Computed values

When SnGePb4 (space group P-3m1) (at 3 GPa) is calculated with MS1, the N(E) within ~0.4 eV of EF is 0.243 states/eV per atom.
We ran r²SCAN+rVV10 on SnMgSeTe (space group P63mc) and found that its E_form is -0.72 eV atom⁻¹.
We ran PBEsol+DMFT on Fe4Ni5 (space group I4/m) and found that its long-time d-shell moment in the paramagnet (maximum over sites) is 1.940 μB and its maximum short-time (τ = 0) d-shell moment is 2.428 μB.
We ran HSE06+D3 on AuI (space group Cmcm) and found that its average volume per atom is 36.5 A^3/atom. When AuI (P42/ncm) is measured, the volume is 32.48 Å³/atom (diffraction).
We ran PBEsol on BaClNPb (space group Pmm2) (at p = 3 GPa) and found that its N(E) within ~0.2 eV of EF is 0.239 states/eV per atom and its average electron speed at the Fermi level is 4.512 10⁵ m/s.
We ran PBEsol on HfO6SrTe (space group P312) (lattice fixed to that of SrPtTeO6) and found that its second-order elastic constant C33 is 113.8 GPa, its second-order elastic constant C44 is 42.61 GPa, its Poisson's ratio (Voigt–Reuss–Hill average) is 0.330, its longitudinal sound velocity vl (polycrystalline) is 5.178 km s⁻¹, its polycrystalline transverse sound velocity is 2.611 km s⁻¹ and its ΘD (elastic) is 360.0 K.
We ran HISS on RuCu4Ag4 (space group I4/mmm) and found that its N(E) within ~0.2 eV of EF is 0.244 states/eV per atom, its spin polarisation near the Fermi level is -18.57 % and its largest on-site spin moment is 1.757 μB.
When GeSb2S2Te2 (space group Imm2) is calculated with r²SCAN, the average volume per atom is 28.7 A^3/atom.
When PbSn4Te5 (space group I4/m) is calculated with WC (remark: doubtful: it includes the strain energy of another functional's geometry), the E_form is -0.30 eV atom⁻¹.
When AuCuIn6Pd8 (space group I4/mmm) (-0.5% strain applied along the [100] axis) is calculated with PET-OMat-S (machine-learned potential), the average volume per atom is 17.3 A^3/atom.
We ran HSE06+D3(BJ) on CH7N7O4 (space group Pc) (remark: doubtful: the cell isn't fully relaxed) and found that its average volume per atom is 9.4 A^3/atom. Measurements on it find a volume of 9.59 Å³/atom (293 K, diffraction).
When Co2Sb3 (space group R-3c) is calculated with PBEsol (remark: without LO-TO splitting), the top zone-centre optical mode is 258 cm⁻¹.